Computed values

Calculations on Zr substituting for Cu in Cu2CdSiS4 [Pmn21] (12.5% Zr) with HSE06 yield a theoretical largest eigenvalue gap in the neighborhood of the Fermi level of 1.048 eV, a theoretical energy of the lowest unoccupied state relative to the highest occupied state of 0.775 eV, a net spin magnetisation per cell of 1 Bohr magnetons and a highest spin moment of any atom of 0.594 Bohr magnetons. When undoped Cu2CdSiS4 (orthorhombic, Pmn21) is measured, the band gap is 2.45 eV.
Calculations on H substituting for O in tetragonal LaVO4 [I41/amd] (3.12% H) with DD-r2SCANH yield a theoretical largest eigenvalue gap in the neighborhood of the Fermi level of 3.702 eV, a theoretical energy of the lowest unoccupied state relative to the highest occupied state of 3.702 eV, a net spin magnetisation per cell of 1 Bohr magnetons and a highest spin moment of any atom of 0.770 Bohr magnetons. Experimentally, undoped LaVO4 (monoclinic monazite, P21/c) has a band gap of 3.5 eV (powder).
Calculations on Rb3NbSe3Te [R3m] with DD-RSH-CAM yield a theoretical largest eigenvalue gap in the neighborhood of the Fermi level of 3.404 eV and a theoretical energy of the lowest unoccupied state relative to the highest occupied state of 3.404 eV.
With HSE06, we obtain for a neutral Cd vacancy (site 3 of 3) in Cd3ZnSe2Te2 [Pmm2] (32-atom cell) a theoretical largest eigenvalue gap in the neighborhood of the Fermi level of 1.436 eV and a theoretical energy of the lowest unoccupied state relative to the highest occupied state of 1.436 eV.
With HSE06, we obtain for a Sn_Bi center in CoBiAsO₅ [P-1, no. 2] (1 in 4) a theoretical largest eigenvalue gap in the neighborhood of the Fermi level of 1.857 eV, a theoretical energy of the lowest unoccupied state relative to the highest occupied state of 1.650 eV, a net spin magnetisation per cell of 13 Bohr magnetons and a highest spin moment of any atom of 2.706 Bohr magnetons.
With LC-ωPBE, we obtain for a Pb_Na center in NaBS₂ [R-3c, no. 167] (16.7% Pb) (remark: doubtful) a theoretical largest eigenvalue gap in the neighborhood of the Fermi level of 4.375 eV and a theoretical energy of the lowest unoccupied state relative to the highest occupied state of 4.375 eV.
Calculations on an Au_Ag center in 2H-AgAlO₂ (1 in 8) with PBEsol yield a theoretical largest eigenvalue gap in the neighborhood of the Fermi level of 1.234 eV and a theoretical energy of the lowest unoccupied state relative to the highest occupied state of 1.234 eV. As measured, undoped AgAlO2 (β, cristobalite type) has a band gap of 2.95 eV.
With RS-DDH, we obtain for a neutral N interstitial in Sc2GaAl2N5 [Imm2] (50-atom cell) (remark: doubtful) a theoretical largest eigenvalue gap in the neighborhood of the Fermi level of 2.168 eV.
With r2SCAN+D3(BJ), we obtain for Cu₃VS₃Se [R3m, no. 160] a theoretical largest eigenvalue gap in the neighborhood of the Fermi level of 1.115 eV and a theoretical energy of the lowest unoccupied state relative to the highest occupied state of 1.115 eV.
Calculations on Zn₂SiO₄ [I-42d, no. 122] with DD-PBE0 yield a theoretical largest eigenvalue gap in the neighborhood of the Fermi level of 6.069 eV and a theoretical energy of the lowest unoccupied state relative to the highest occupied state of 6.069 eV. As measured, Zn2SiO4 (willemite, R-3) has a band gap of 5.4 eV.
Calculations on a neutral S vacancy (6-fold site) in Bi3TeS2 [P-3m1] (48-atom cell) with HSE06+D3(BJ) yield a theoretical largest eigenvalue gap in the neighborhood of the Fermi level of 0.222 eV and a theoretical energy of the lowest unoccupied state relative to the highest occupied state of 0.222 eV.
Calculations on a Ge_Sn center in SrSnO₃ [Imma, no. 74] (1 in 6) with r2SCAN+rVV10 yield a theoretical largest eigenvalue gap in the neighborhood of the Fermi level of 2.331 eV and a theoretical energy of the lowest unoccupied state relative to the highest occupied state of 2.331 eV. Measurements on undoped SrSnO3 (Pnma) find a band gap of 3.93 eV.
With HSE06, we obtain for a Cd_Al[0] center in CuCdAlS₃ [Cm, no. 8] (36-atom cell) a theoretical largest eigenvalue gap in the neighborhood of the Fermi level of 1.979 eV and a theoretical energy of the lowest unoccupied state relative to the highest occupied state of 0.000 eV.
Calculations on a Co_Mg center in chalcopyrite MgSiP₂ (1 in 16) with HSE06 yield a theoretical largest eigenvalue gap in the neighborhood of the Fermi level of 1.892 eV, a theoretical energy of the lowest unoccupied state relative to the highest occupied state of 1.892 eV, a net spin magnetisation per cell of 3 Bohr magnetons and a highest spin moment of any atom of 2.522 Bohr magnetons. In the lab, undoped MgSiP2 (chalcopyrite, I-42d) shows a band gap of 2.34 eV (UV-vis-NIR transmittance).
Calculations on a Lu_La center in LaYO₃ [Imma, no. 74] (1 in 6) with HSE06 yield a theoretical largest eigenvalue gap in the neighborhood of the Fermi level of 4.884 eV and a theoretical energy of the lowest unoccupied state relative to the highest occupied state of 4.884 eV.
Calculations on a V_O[0] center (site 7 of 7) in Gd₂CuS₂Te₂O₁₄ [P-1, no. 2] (42-atom cell) with PBEsol yield a theoretical largest eigenvalue gap in the neighborhood of the Fermi level of 0.804 eV and a theoretical energy of the lowest unoccupied state relative to the highest occupied state of 0.718 eV.
Calculations on zinc-blende ZnS with RS-DDH yield a theoretical largest eigenvalue gap in the neighborhood of the Fermi level of 3.465 eV and a theoretical energy of the lowest unoccupied state relative to the highest occupied state of 3.465 eV. As measured, it has a band gap of 3.7 eV (zinc blende).
Calculations on Cs₂SnHgBr₆ [R-3, no. 148] with HSE06 yield a theoretical largest eigenvalue gap in the neighborhood of the Fermi level of 0.647 eV and a theoretical energy of the lowest unoccupied state relative to the highest occupied state of 0.647 eV.
With HSE06, we obtain for a Mn_Cu center in BeCu₂SiTe₄ [I-42m, no. 121] (1 in 8) (remark: doubtful: the moment doesn't fit the electron count, so bands are partly filled on this k-mesh) a theoretical largest eigenvalue gap in the neighborhood of the Fermi level of 0.583 eV, a theoretical energy of the lowest unoccupied state relative to the highest occupied state of 0.000 eV, a net spin magnetisation per cell of 4.5 Bohr magnetons and a highest spin moment of any atom of 4.537 Bohr magnetons.
With HISS, we obtain for a Cuᵢ[0] center in In₆ReO₁₂ [R-3, no. 148] (38-atom cell) (remark: doubtful) a theoretical largest eigenvalue gap in the neighborhood of the Fermi level of 1.322 eV.
Calculations on a V_Cd[0] center (site 1 of 6) in Cd₈S₅SeTe₂ [Pmm2, no. 25] (32-atom cell) with HSE06 (remark: doubtful) yield a theoretical largest eigenvalue gap in the neighborhood of the Fermi level of 0.897 eV.
Calculations on neutral antisite vanadium on the Si sublattice in Sr₃VSi₂O₈ [P-3m1, no. 164] (42-atom cell) with r2SCAN+D3(BJ)-ATM (remark: doubtful: the run may have ended in a false, metastable or unconverged electronic or spin state) yield a theoretical largest eigenvalue gap in the neighborhood of the Fermi level of 1.264 eV and a theoretical energy of the lowest unoccupied state relative to the highest occupied state of 0.000 eV.
Calculations on a Sn_S[0] center (next to 3 Sn) in a sheet of HfSn₂S₃Se₃ (27-atom cell) with HSE06 yield a theoretical largest eigenvalue gap in the neighborhood of the Fermi level of 0.808 eV and a theoretical energy of the lowest unoccupied state relative to the highest occupied state of 0.808 eV.
With HSE06, we obtain for a Pb_Ge center (site 1 of 2) in BeCdGe₂P₄ [I-4, no. 82] (1 in 10) a theoretical largest eigenvalue gap in the neighborhood of the Fermi level of 1.501 eV and a theoretical energy of the lowest unoccupied state relative to the highest occupied state of 1.501 eV.
Calculations on Zn₅SSe₄ [I-4, no. 82] with DD-PBE0 yield a theoretical largest eigenvalue gap in the neighborhood of the Fermi level of 2.564 eV and a theoretical energy of the lowest unoccupied state relative to the highest occupied state of 2.564 eV. In experiments on ZnS0.2Se0.8 (P63mc), the band gap is 2.84 eV (nanostructure, UV-vis absorption edge).
Calculations on a Cd_Cu center in Mg₂CuInS₄ [I-42m, no. 121] (1 in 4) with MS1 yield a theoretical largest eigenvalue gap in the neighborhood of the Fermi level of 1.183 eV and a theoretical energy of the lowest unoccupied state relative to the highest occupied state of 0.000 eV.
With optB88-vdW, we obtain for a V_S[0] center (site 2 of 5) in Cd₈S₇Se [Pmm2, no. 25] (32-atom cell) a theoretical largest eigenvalue gap in the neighborhood of the Fermi level of 1.305 eV and a theoretical energy of the lowest unoccupied state relative to the highest occupied state of 1.305 eV.
With HSE06, we obtain for Te substituting for S (site 2 of 4) in MgZn3S2Se2 [P3m1] (1 in 12) a theoretical largest eigenvalue gap in the neighborhood of the Fermi level of 2.531 eV and a theoretical energy of the lowest unoccupied state relative to the highest occupied state of 2.531 eV.
Calculations on a P_N center in Zn₃WN₄ [I-42m, no. 121] (1 in 16) with optPBE-vdW yield a theoretical largest eigenvalue gap in the neighborhood of the Fermi level of 1.229 eV and a theoretical energy of the lowest unoccupied state relative to the highest occupied state of 1.229 eV. As measured, undoped Zn3WN4 (Pmn21) has a band gap of 4.0 eV (powder, diffuse reflectance).
With HSE06, we obtain for Li₅PS [P4/mmm, no. 123] a theoretical largest eigenvalue gap in the neighborhood of the Fermi level of 2.113 eV and a theoretical energy of the lowest unoccupied state relative to the highest occupied state of 2.113 eV.
With SOGGA, we obtain for P substituting for N (next to 1 Ge and 3 Sc) in Sc6ZnGeN8 [P-42m] (1 in 16) a theoretical largest eigenvalue gap in the neighborhood of the Fermi level of 1.607 eV and a theoretical energy of the lowest unoccupied state relative to the highest occupied state of 1.607 eV.
With PBEsol, we obtain for MgCd₂Zn₃O₆ [Pm, no. 6] a theoretical largest eigenvalue gap in the neighborhood of the Fermi level of 0.320 eV and a theoretical energy of the lowest unoccupied state relative to the highest occupied state of 0.320 eV.